Calculated properties

compound & symmetry & case & observed & method & atomic volume [Å³/atom] \\
\hline
rhombohedral CaHgO2 & R-3m & uniaxially strained by +1.5% along [11-20] & - & r2SCAN & 17.6 \\
layered hexagonal MgMoN2 & - & uniaxially strained by +2% along [0001] & unstrained MgMoN2 (P63/mmc): volume = 9.68 Å³/atom (298 K, diffraction) & r2SCAN & 9.8 \\
rhombohedral Ga2Al5As2Sb5 & R3m & - & - & HSE06 & 27.4 \\
trigonal ordered In0.5Al0.5Sb & P3m1 & biaxial ε_∥ = +4.5%, (11-20) plane & - & PET-MAD-S 1.6 (machine-learned potential) & 34.0 \\
trigonal ordered In0.5Ga0.5Sb & P3m1 & - & - & SCAN & 31.7 \\
Pd5PtGe3 & Amm2 & - & - & r2SCAN & 15.1 \\
orthorhombic CrB & Cmcm & - & volume = 8.50 Å³/atom (diffraction) & rev-vdW-DF2 & 8.3 \\
Nb4N3 & Cmmm & - & - & r2SCAN & 11.9 \\
rhombohedral In3GaPSb3 & R3m & external pressure of 1.5 GPa & - & PBEsol & 29.8 \\
ScPdAg & I4mm & - & - & BEEF-vdW & 18.5 \\
cubic Nd3SrN & Pm-3m & - & - & PBEsol & 26.3 \\
orthorhombic Ir2PtCu2Al3 & Cmm2 & - & - & HSE06 & 13.6 \\
cubic AgIF6 & Fm-3m & - & - & SCAN & 20.8 \\
tetragonal ZnBeSe2 & I-42d & - & - & LDA & 18.8 \\
γ′-GaSe & - & - & GaSe (P63/mmc): volume = 24.24 Å³/atom (diffraction) & r²SCAN+D3(BJ) & 24.6 \\
trigonal Mg2Y3Sn & P-3m1 & - & - & optB86b-vdW & 26.1 \\